Calculated properties

Heusler ScCu<sub>2</sub>Ga (Fm-3m) / r2SCAN meta-GGA / net magnetic moment μ 0.00 Bohr magnetons per atom
La<sub>2</sub>YThN<sub>4</sub> (R-3m) / DFT (PBEsol) / cell volume per atom 16.8 Å³/atom
MgAu<sub>2</sub> (211) (I4/mmm) / r2SCAN meta-GGA / surface energy σ 0.96 J/m^2
Tl4TiS4 (P-43m) / HSE06 hybrid DFT / theoretical smallest direct gap 2.29 eV
Zr<sub>3</sub>Ni<sub>4</sub>Sn<sub>3</sub> (100) (I-4m2), non-spin-polarized / r2SCAN meta-GGA / WF 4.12 eV
Tl<sub>2</sub>SiSe<sub>3</sub> (P-1) / r2SCAN+rVV10 / net magnetic moment μ 0.00 Bohr magnetons per atom
LiCu6O8 (Fm-3m) / r2SCAN meta-GGA (remark: the magnetic order is undecided) / maximum local magnetic moment 0.32 μB / net magnetization 0.20 T / absolute spin polarisation at the Fermi level 65 % / energy of the lowest non-ferromagnetic order relative to the ferromagnetic state 3 meV per magnetic atom
vacancy-ordered double perovskite Cs<sub>2</sub>HfCl<sub>6</sub> / HSE06 hybrid DFT / theoretical VBM–CBM gap 5.54 eV; vs measured: optical gap 5.6 eV (powder, photoluminescence excitation maximum of the intrinsic 375 nm emission)
Pt7IrO15F (P31), (10-11) surface / r2SCAN meta-GGA (remark: may be polar) / surface energy σ 1.44 J/m^2
ilmenite NiTiO3 (R-3) / HSE06 hybrid DFT / theoretical VBM–CBM gap 4.40 eV
CsScTeSe (P6<sub>3</sub>mc) / r2SCAN+rVV10 / net magnetic moment μ 0.00 Bohr magnetons per atom
Ca<sub>2</sub>C<sub>3</sub> (C2/m) / r2SCAN meta-GGA / formation energy -0.28 eV/atom